DFT results

DFT-HSE06 predicts that AlGaN$_2$ (#156) (cell parameters taken from InAlN$_2$) has a theoretical energy gap of 2.50 eV.

HSE03 predicts that MgZnTe2 (Pm) has a theoretical energy gap of 2.15 eV.

DFT-PBEsol predicts that PdNiGeSi (Pm) (+2.4% uniaxial strain along [100], other dimensions held) has a theoretical energy gap of 0.00 eV.

HSE06@PBE gives A-type Y2O3 (P-3m1) a theoretical energy gap of 5.90 eV. In the lab, Y2O3 (Ia-3) shows a band gap of 5.6 eV (approximate).

DFT-PBEsol gives CdMgSe$_2$ (#156) a theoretical energy gap of 1.41 eV.

HSE06@PBE predicts that Cs2PtC2 (P-3m1) has a theoretical energy gap of 2.04 eV.

PBE0 predicts that cubic BaSnO3 (Pm-3m) (started as P4mm) has a theoretical energy gap of 3.26 eV. Measurements on it find a band gap of 3.1 eV (perovskite).

GW (G₀W₀@PBEsol) gives rutile TiO$_2$ (#136) a theoretical energy gap of 3.18 eV. Measurements on it find a band gap of 3.05 eV (rutile, approximate).

DFT-HSE06 predicts that InBN$_2$ (#187) has a theoretical energy gap of 0.48 eV.

DFT-r2SCAN gives HgCd$_4$Se$_5$ (#156) (P3m1 site ordering, fraction of unlike pairs = 20%) a theoretical energy gap of 0.45 eV.

LDA+U predicts that TlLa$_3$ (#221) has a theoretical energy gap of 0.00 eV. As measured, it has a band gap of 0 eV (L1_2, AuCu3 type, a metal, no gap).

PBE+D3(BJ) predicts that SnCuO2 (P4/nmm) has a theoretical energy gap of 0.00 eV.

DFT-HSE06 gives 1T-HfSe$_2$ (#164) a theoretical energy gap of 0.92 eV. Experiment gives it a band gap of 1.22 eV (CdI2-type layered hexagonal, single crystal, 300 K, optical absorption).

DFT-r2SCAN predicts that Nb$_2$TaK$_3$O$_9$ (#38) (ε$_{biax}$ = +4.5% in the (100) plane) has a theoretical energy gap of 3.10 eV.

vdW-DF-C09 predicts that Ba2CaTi3O9 (P4/mmm) (+1.5% biaxial strain in the (001) plane, other dimensions held) has a theoretical energy gap of 1.66 eV.

DFT-PBEsol gives Fe2CoNi (I-4m2) (+2.4% uniaxial strain along [110]) a theoretical energy gap of 0.00 eV.

HSE06@PBE gives MgNaHBr$_2$ (#10) a theoretical energy gap of 4.75 eV.

DFT-HSE06 predicts that AlInN$_2$ (#156) has a theoretical energy gap of 2.09 eV. Experiment gives Al0.5In0.5N (alloy, wurtzite, P63mc) an optical gap of 2.56 eV (film, sputtered on sapphire, degenerate n-type 10^20-10^21 cm-3, Burstein-Moss shifted).

LAK predicts that Ti$_3$Ge$_3$S$_2$O$_2$ (#5) has a theoretical energy gap of 0.00 eV.

HSE06@PBE predicts that Zr$_2$GeSiO$_8$ (#82) ((100) plane strained biaxially by +2%, remaining dimensions unchanged) has a theoretical energy gap of 5.77 eV.

DFT-PBE gives InAg$_2$ (#194) (at 10 GPa) a theoretical energy gap of 0.00 eV.

GW (G₀W₀@PBE) predicts that K$_4$Cl$_3$Br (#47) (ε$_{biax}$ = -1.2% in the (010) plane) has a theoretical energy gap of 7.40 eV.

DFT-PBE predicts that VCr$_3$Si$_4$ (#146) has a theoretical energy gap of 0.00 eV.

DFT-PBE predicts that SnCdCu$_2$O$_4$ (#12) (ε$_{biax}$ = +1.5% in the (001) plane) has a theoretical energy gap of 0.00 eV.

DFT-PBEsol gives Hf2Zr3Ti2N7 (C2/m) (-3% uniaxial strain along [001], other dimensions held) a theoretical energy gap of 0.00 eV.

HSE06@PBE predicts that a sheet of Ga$_4$TeSe$_2$S has a theoretical energy gap of 2.23 eV.

DFT-r2SCAN predicts that a sheet of W2S3Se has a theoretical energy gap of 1.85 eV.

HSE06@PBE predicts that Zn2SnSiO6 (R3) (+2.4% biaxial strain in the (0001) plane) has a theoretical energy gap of 3.76 eV.

GW (G₀W₀@PBE) predicts that NaBrF (#139) (at 3 GPa) has a theoretical energy gap of 3.19 eV.

HSE06@PBE predicts that AlB$_5$N$_6$ (#187) has a theoretical energy gap of 4.12 eV.

DFT-HSE06 gives YScO3 (P63/mmc) (+1.6% uniaxial strain along [1-100], other dimensions held) a theoretical energy gap of 4.87 eV. In experiments on YScO3 (phase not stated), the band gap is 5.8 eV (film, co-sputtered on Ge).

GW (G₀W₀@PBEsol) predicts that Mo$_2$S$_2$SeTe (#156) (remark: doubtful: the step to a band edge, which was taken from another method's bands, may not hold here) has a theoretical energy gap of 0.78 eV.